First-principles data

crystal & space group & case & functional & remark & result & observed \\
\hline
B2 MnNi & No. 221 & substitutional Pt impurity at the Mn site, substituted fraction x = 1/16 & r2SCAN+rVV10 & - & substitution energy 0.12 eV & - \\
BaInZn & No. 12 & (010) facet, 10.0-Å-thick slab & LDA & - & density of electronic states g(E) within roughly 0.2 eV on either side of the Fermi level 0.656 states/eV per atom & - \\
Ga$_2$SeTe$_2$ & No. 9 & substitutional As impurity at the Se site, substituted fraction x = 1/6 & GGA-PBEsol & - & M$_{tot}$ per cell 0.988 μB; maximum atom-resolved spin moment 0.345 μB & - \\
alpha-PbO2-type GeO2 & Pbcn & Li substituting for Ge, 1 in 8 & DD-r2SCANH & - & calculated largest eigenvalue gap in the neighborhood of the Fermi level 2.127 eV; calculated energy gap between occupied and unoccupied states 0.824 eV; M$_{tot}$ per cell 3 μB; maximum atom-resolved spin moment 0.756 μB & undoped GeO2 (rutile, P42/mnm): band gap = 4.6 eV (single crystal, spectroscopic ellipsometry) \\
ordered NbAs$_{0.5}$P$_{0.5}$ & No. 5 & substitutional Ta impurity at the Nb site (site 5 of 5), substituted fraction x = 1/16 & r²SCAN & - & lattice constant a 10.74 Å; lattice constant b 11.60 Å; lattice constant c 4.808 Å; doped-site bond distance d$_{avg}$, averaged over the 6 nearest neighbours 2.577 Å; relative change in volume per atom -0.089 % & - \\
Hf$_3$Mg$_3$Zr & No. 176 & neutral vacancy on the Hf sublattice, periodic cell with 28 atoms & r²SCAN & - & mean outward displacement of first-shell atoms from the defect site -0.009 Å; largest displacement of a host atom 0.201 Å & - \\
Hf$_2$O$_6$PbSr & No. 8 & - & r²SCAN & - & cell volume per atom 15.0 Å³ per atom & - \\
Ca$_2$HfP$_3$Pt$_7$ & No. 22 & substitutional Pd impurity at the Pt site (site 2 of 4), substituted fraction x = 1/14 & r²SCAN & - & lattice constant a 5.728 Å; lattice constant b 5.734 Å; lattice constant c 27.23 Å; doped-site bond distance d$_{avg}$, averaged over the 3 nearest neighbours 2.335 Å; relative change in volume per atom 0.035 % & - \\
CGe$_4$Si & No. 119 & - & r²SCAN & - & lattice constant a 3.715 Å; lattice constant c 15.96 Å & - \\
Cs2SnBr4I2 & I4/mmm & neutral Sn vacancy, 36-atom cell, from the pure elements & LDA & doubtful: it includes the strain energy of another functional's geometry & formation enthalpy 3.31 eV & - \\
tetragonal silicon disulfide & No. 122 & substitutional Cr impurity at the Si site, substituted fraction x = 1/8 & HSE03 & - & calculated energy gap between occupied and unoccupied states 1.327 eV & - \\
ordered Ba$_{0.5}$Sr$_{0.5}$CaCuN & No. 38 & - & HSE & - & formation enthalpy -0.39 eV atom⁻¹ & - \\